Computed values

| formula | space group | case | method | remark | mean atomic volume [Å3/atom] | measured |
|---|---|---|---|---|---|---|
| ordered Ba0.25Ca0.75O | Cmmm, no. 65 | at 3 GPa | r2SCAN-L | - | 15.2 | - |
| As1 B1 Mg1 O5 | P3_121, no. 152 | - | DFT-PBEsol | - | 10.3 | - |
| Hf1 Ta1 Zr1 | P4/nmm, no. 129 | - | DFT-r2SCAN | - | 21.0 | - |
| Cd1 Cu2 S4 Si1 | Ama2, no. 40 | - | DFT-r2SCAN | - | 20.0 | Cd1 Cu2 S4 Si1 (Pmn21): volume = 19.24 Å³/atom (diffraction) |
| Ru1 Se1 Te1 Zr6 | P-6, no. 174 | - | r2SCAN-L | - | 20.9 | - |
| Ga3 Ge2 Mg3 Pt1 | P-62m, no. 189 | - | PET-MAD-S 1.6 (machine-learned potential) | - | 17.7 | - |
| Ga2 Ir3 Nb1 | P4/mmm, no. 123 | at 5 GPa | r2SCAN+SOC | - | 14.2 | - |
| As2 Ga3 P1 | I-4m2, no. 119 | - | DFT-PBEsol | - | 21.8 | - |
| Cd1 S1 Se5 Zn5 | P3m1, no. 156 | -1.6% uniaxial strain along [11-20] | DFT-PBEsol | - | 22.7 | - |
| C2HCl5 | Pnma, no. 62 | at 0.5 GPa | r2SCAN+D3(BJ) | - | 20.2 | - |
| ordered In0.5Ga0.5As0.5Sb0.5 | P4/mmm, no. 123 | at 1 GPa | BEEF-vdW | - | 24.6 | - |
| S8 Sn2 Ta1 Zr1 | P2/m, no. 10 | +2.4% biaxial strain in the (100) plane | r2SCAN+D3(BJ) | - | 23.1 | - |
| Ag1 Li2 P1 | Cmcm, no. 63 | - | DFT-PBEsol | - | 16.2 | - |
| Lu2Cu2SrPbTe6 | Amm2 | - | DFT-PBEsol | - | 27.4 | - |
| Ta3 W1 | Immm, no. 71 | - | PET-OMat-S (machine-learned potential) | - | 17.7 | - |
| KLaSb | Imm2 | at 6 GPa | DFT-PBEsol | - | 30.1 | - |
| C3 Ge1 Si3 Sn1 | P3m1, no. 156 | -3% uniaxial strain along [0001] | rMS-RPBEl | - | 14.0 | - |
| Ca1 Co1 Mo1 O6 Sr1 | I-4, no. 82 | - | DFT-r2SCAN | - | 11.9 | - |
| Au1 Cu1 La2 | Pmc2_1, no. 26 | - | PET-MAD-S 1.6 (machine-learned potential) | doubtful: it relaxed to a cell whose proportions differ from the given one's by over 8% | 26.1 | - |
| tin monocarbide (SnC) | P6_3mc, no. 186 | - | WC | - | 15.9 | - |
| Hg5 S2 Te4 Zn1 | P3m1, no. 156 | +1% uniaxial strain along [1-100] | PET-OMat-S (machine-learned potential) | - | 32.4 | - |
| Pb1 Pd4 Sc4 Sn1 | P4/m, no. 83 | - | MACE-MPA-0 (machine-learned potential) | - | 19.7 | - |
| Cu1 Pt1 Rh1 Ti1 | Pmmm, no. 47 | at 4.5 GPa | DFT-r2SCAN | - | 13.5 | - |
| Al1 Cu5 | P2/m, no. 10 | - | EAM (force field) | doubtful: it relaxed to a cell whose proportions differ from the given one's by over 8% | 12.6 | - |
| L12 Pd3Pb | - | - | PET-OMat-S (machine-learned potential) | - | 17.4 | volume = 16.16 Å³/atom (diffraction) |
| Au1 Ga1 Sc1 | P-6m2, no. 187 | - | DFT (LDA) | - | 17.2 | - |
| As1 B1 P1 Sb1 | R3m, no. 160 | - | DFT-PBEsol | - | 18.1 | - |
| Lu1 Mn2 Sn2 | I4/mmm, no. 139 | -4.5% biaxial strain in the (100) plane | HISS | not the ground state | 22.2 | - |
| Ag12 In3 Ni1 | P4/mmm, no. 123 | -2.4% uniaxial strain along [001] | DFT-r2SCAN | - | 17.6 | - |
| CoAg3Cu4 | Pmm2 | - | DFT-PBEsol | - | 13.3 | - |
| C16H22S8 | P-1, no. 2 | - | rVV10 | - | 11.7 | - |
| Al2 Ni3 Pd1 Ti2 | P3m1, no. 156 | +1% uniaxial strain along [1-100] | DFT-r2SCAN | - | 13.8 | - |